First-principles data

Task: estimate the DFT (PBEsol) result for tetragonal Co4Ag3 (I4/mmm, No. 139) (remark: without LO-TO splitting).
Answer: highest optical phonon frequency at Γ 275 cm^-1

Task: estimate the optB88-vdW result for monoclinic Mg4CdZnS6 (P2/m, No. 10) (at 8 GPa).
Answer: hole effective mass (harmonic mean over directions) 0.755 m0

Q: What does DFT (r2SCAN) give for monoclinic Au8Zn3 (C2/m, No. 12)?
A: The K_0 is 137 GPa.

Task: estimate the MACE-MPA-0 (machine-learned potential) result for triclinic CoRh3Sb4P4 (P1, No. 1).
Answer: volume 18.3 Å³/atom

Q: What does vdW-DF3-opt2 give for tetragonal Rb2CaMgSb2 (P-4m2, No. 115) (using the Rb2CaMgBi2 cell parameters) (remark: doubtful)?
A: The hole effective mass (harmonic mean over directions) is 0.854 m0.

Task: estimate the DFT-LDA result for rhombohedral VS2H (R3m, No. 160) (remark: without LO-TO splitting).
Answer: highest optical phonon frequency at Γ 1387 cm^-1

Task: estimate the hybrid DFT (HSE06) result for RbMgSb (P4/nmm).
Answer: formation energy from the elements -0.67 eV atom⁻¹

Task: estimate the vdW-DF3-opt2 result for 2H-MoTe2 (P63/mmc) (+0.75% biaxial strain in the (11-20) plane).
Answer: hole effective mass (harmonic mean over directions) 1.365 m0

Task: estimate the v2-sregTM result for tetragonal PdCu4 (P4_2/m, No. 84) (under biaxial strain of -2.4% in the (001) plane).
Answer: near-Fermi-level density of states (DOS, window half-width ≈ 0.4 eV) 0.335 states/eV per atom

Task: estimate the DFT (PBEsol) result for orthorhombic MgHfZnCd (Pmmm, No. 47).
Answer: volume 18.7 Å³/atom

Q: What does rVV10 give for triclinic C10H20MgO12 (P-1, No. 2)?
A: The volume is 8.5 Å³/atom.
Experimentally, C10H20MgO12 (P-1) has a volume of 8.84 Å³/atom (296 K, diffraction).

Q: What does MACE-MPA-0 (machine-learned potential) give for AgCuIn2Se4 (I-42m)?
A: The C44 is 20.96 GPa, the ν_H is 0.361, the longitudinal wave speed c_L in a polycrystal is 3.453 km s⁻¹, the v_t (polycrystal) is 1.610 km s⁻¹ and the Debye temperature derived from elastic moduli is 179.5 K.

Task: estimate the DFT (r2SCAN) result for trigonal In2TeSe (P-3m1, No. 164) (remark: doubtful: it includes the strain energy of another functional's geometry).
Answer: formation energy from the elements -0.56 eV atom⁻¹

Task: estimate the hybrid DFT (HSE06) result for orthorhombic Fe3Pt2PdNi6 (Pmm2, No. 25) (at 7.5 GPa).
Answer: near-Fermi-level density of states (DOS, window half-width ≈ 0.4 eV) 0.245 states/eV per atom, spin polarization P close to the Fermi level -20.77 % and max. atomic spin moment m_s 3.616 μB

Q: What does hybrid DFT (HSE06) give for triclinic Ga2Sb2Te5Se (P1, No. 1)?
A: The ρ_calc is 5.314 g/cc, the average nearest-neighbor distance ⟨d_NN⟩ is 2.603 Å, the cell parameter a is 7.119 Å, the lattice constant b is 7.256 Å, the c is 8.118 Å and the Sb-site bond length averaged over the 4 nearest neighbours is 2.914 Å.

Task: estimate the DFT (PBEsol) result for Ba4Ta2O9 (P63/m) (-2.4% uniaxial strain along [1-100]).
Answer: lowest q = 0 optical phonon frequency ν_opt (minus sign if imaginary) 36.74 cm^-1, average high-frequency dielectric constant 3.951 and orientationally averaged refractive index in the long-wavelength limit 1.988

Task: estimate the hybrid DFT (HSE06) result for orthorhombic Ge2Si3C7 (Amm2, No. 38) (at 1 GPa).
Answer: computed electronic band gap 0.00 eV

Task: estimate the hybrid DFT (HSE06) result for V2CrMo (P4/mmm) (remark: without LO-TO splitting).
Answer: highest optical phonon frequency at Γ 338 cm^-1

Task: estimate the r²SCAN+D3(BJ) result for triclinic ScPS4 (P-1, No. 2) (under biaxial strain of -0.75% in the (001) plane).
Answer: volume 21.5 Å³/atom

Task: estimate the DFT (PBEsol) result for CdZn3Se3Te (R3m) (on the lattice of MgZn3Se3Te).
Answer: computed minimum direct band gap 0.519 eV

Q: What does DFT-LDA give for In4Ga2Se5S (P3m1) (at 2 GPa) (remark: doubtful: the gap is so narrow that the bands may be inverted)?
A: The hole effective mass (harmonic mean over directions) is 0.096 m0.

Task: estimate the HSE06+D3 result for monoclinic C2N4O4S3 (C2/c, No. 15).
Answer: computed minimum direct band gap 2.805 eV

Q: What does PET-OMat-S (machine-learned potential) give for orthorhombic V15Fe (Cmmm, No. 65)?
A: The formation energy from the elements is -0.04 eV atom⁻¹.

Q: What does GFN1-xTB (tight binding) give for GeSi10C5 (P3m1) (at 4 GPa)?
A: The near-Fermi-level density of states (DOS, window half-width ≈ 0.4 eV) is 0.263 states/eV per atom.